DFT results

h-BN-type zinc monoxide was studied in HSE06, where its theoretical min. direct gap equals 2.81 eV. Experiment gives ZnO (P63mc) a band gap of 3.44 eV (0 K).
Within HSE06, orthorhombic Y$_{2}$SeS$_{2}$ in Immm is found to have a theoretical min. direct gap of 3.11 eV and a theoretical band gap including spin-orbit coupling of 2.67 eV.
Within HSE06, monoclinic silicon(IV) sulfide in P2$_{1}$/c is found to have a theoretical min. direct gap of 4.52 eV.
Within HSE06+D3, rhombohedral Bi$_{2}$Sr$_{4}$S$_{7}$ in R$\bar{3}$m is found to have a theoretical min. direct gap of 1.68 eV, a theoretical band gap including spin-orbit coupling of 1.05 eV, a crystallographic density D$_{x}$ of 4.95 g/cm^3 and an energy above the lowest-energy combination of other phases of 47 meV/atom.
Within HSE06, γ-TeO2 in P212121 is found to have a theoretical min. direct gap of 4.47 eV. Measurements on TeO2 (alpha-TeO2 (paratellurite), P41212) find a smallest direct gap of 3.79 eV (powder, diffuse reflectance spectroscopy).
K2Cd3Te4 in Pnma was studied in r²SCAN+rVV10, where its theoretical min. direct gap equals 2.03 eV.
Within HSE06, hexagonal TiBe$_{5}$N$_{4}$ in P6$_{3}$/mmc is found to have a theoretical min. direct gap of 1.46 eV.
Within HSE06, tetragonal divanadium pentoxide in P4/n is found to have a theoretical min. direct gap of 2.56 eV. As measured, V2O5 (Pmmn) has a smallest direct gap of 2.3 eV (powder, diffuse reflectance).
TlAgCd2As2Se6 in I-42m was studied in HSE06, where its theoretical min. direct gap equals 1.92 eV and its theoretical band gap including spin-orbit coupling equals 1.78 eV.
monoclinic Zn$_{3}$MgTeS$_{3}$ in Cm was studied in HSE06, where its theoretical min. direct gap equals 2.89 eV and its theoretical band gap including spin-orbit coupling equals 2.77 eV.
Within HSE06, triclinic Nb$_{4}$K$_{4}$B$_{7}$AsO$_{24}$ in P1 is found to have a theoretical min. direct gap of 4.50 eV and a theoretical band gap including spin-orbit coupling of 4.44 eV.
triclinic Re$_{3}$MoTe$_{2}$Se$_{4}$S$_{2}$ in P1 was studied in r2SCAN, where its theoretical min. direct gap equals 0.34 eV.
orthorhombic Li$_{2}$SiTe$_{3}$ in Cmc2$_{1}$ was studied in HSE06, where its theoretical min. direct gap equals 2.31 eV, its theoretical band gap including spin-orbit coupling equals 1.83 eV, its crystallographic density D$_{x}$ equals 3.95 g/cm^3 and its energy above the lowest-energy combination of other phases equals 17 meV/atom.
wolframite-type magnesium wolframate in P2/c was studied in HSE06, where its theoretical min. direct gap equals 4.94 eV and its theoretical band gap including spin-orbit coupling equals 4.86 eV. As measured, it has a band gap of 4.06 eV (wolframite, monoclinic) and a band gap of 4.95 eV (77 K, excitation threshold of thermally stimulated luminescence).
Within HSE06, hexagonal potassium octafluorotantalate(V) in P6$_{3}$mc is found to have a theoretical min. direct gap of 5.80 eV.
Within HSE06, tetragonal MgSrPF in P4/nmm is found to have a theoretical min. direct gap of 2.47 eV, a theoretical band gap including spin-orbit coupling of 2.45 eV, a crystallographic density D$_{x}$ of 3.38 g/cm^3 and an energy above the lowest-energy combination of other phases of 30 meV/atom.